First-principles data

* D03 Fe3Si, uniaxial strain ε = -2.4% along [001]: DFT-PBEsol magnetization M 1.16 μ_B/atom [expt.: unstrained Fe3Si (D0_3 (AlFe3 type), Fm-3m): saturation moment per atom = 1.21 μB (6.5 K)]
* Co2 Ge1 Mo2 Si3 (space group P4mm, no. 99): BEEF-vdW formation enthalpy -0.13 eV/atom
* C22H18O2 (space group P-1, no. 2): rVV10 calculated bandgap energy 1.97 eV
* Cu2 Mo1 (space group I4/mmm, no. 139): DFT-HSE06 density of states N(E) averaged over approximately E_F ± 0.2 eV 0.545 states/eV per atom, average v_F 6.219 10⁵ m/s, G_VRH 63.86 GPa, isotropic Young's modulus in the Voigt–Reuss–Hill (VRH) scheme 171.4 GPa, elastic modulus C11 284.4 GPa, elastic modulus C12 128.6 GPa
* Ag1 As1 Li2 S3 Se1 (space group Cm, no. 8): PBEsol+D3(BJ) onset energy of strong light absorption (abs. coeff. 10/μm) 1.645 eV, 589 nm reflectivity 25.35 %, index of refraction at 589 nm 2.395, extinction coefficient at 589 nm 1.144, index of refraction at 193 nm 2.397, extinction coefficient at 193 nm 1.840
* Al1 C1 Fe1 Sc2 (space group P4/mmm, no. 123), under an applied pressure of 9 GPa: DFT-HSE06 density of states N(E) averaged over approximately E_F ± 0.2 eV 0.302 states/eV per atom
* Ag1 Cu4 Ir1 (space group P3m1, no. 156), uniaxial strain ε = +1% along [11-20]: AM05 calculated bandgap energy 0.00 eV
* C5H4N2O2 (space group P21/m), at 1 GPa: r2SCAN+D3(BJ) mean atomic volume 9.0 A^3/atom [expt.: C5H4N2O2 (P21/m) at ambient pressure: volume = 10.17 Å³/atom (293 K, diffraction)]
* Al1 Cr3 N2 (space group P63/mmc, no. 194): DFT-PBEsol density of states N(E) averaged over approximately E_F ± 0.4 eV 0.868 states/eV per atom, electron spin polarization in an energy window around E_F 35.64 %, G_VRH 102.1 GPa, isotropic Young's modulus in the Voigt–Reuss–Hill (VRH) scheme 265.2 GPa, elastic modulus C11 328.2 GPa, elastic modulus C12 159.0 GPa
* SmHfSi (space group I4/mmm): SevenNet-l3i5 (machine-learned potential) frequency of the lowest Γ-point optical mode (negative values denote imaginary frequencies) 70.01 cm-1
* Hf1 Mg1 Rh4 Zn2 (space group P4/mmm, no. 123): PET-MAD-S 1.6 (machine-learned potential) G_VRH 86.98 GPa, isotropic Young's modulus in the Voigt–Reuss–Hill (VRH) scheme 222.8 GPa, elastic modulus C11 293.6 GPa, elastic modulus C12 95.40 GPa, elastic modulus C13 115.2 GPa, elastic modulus C33 284.5 GPa
* Tl2GeI4 (space group I4/mmm), on the lattice of Cs2GeI4: DFT-PBEsol calculated min. direct gap 0.849 eV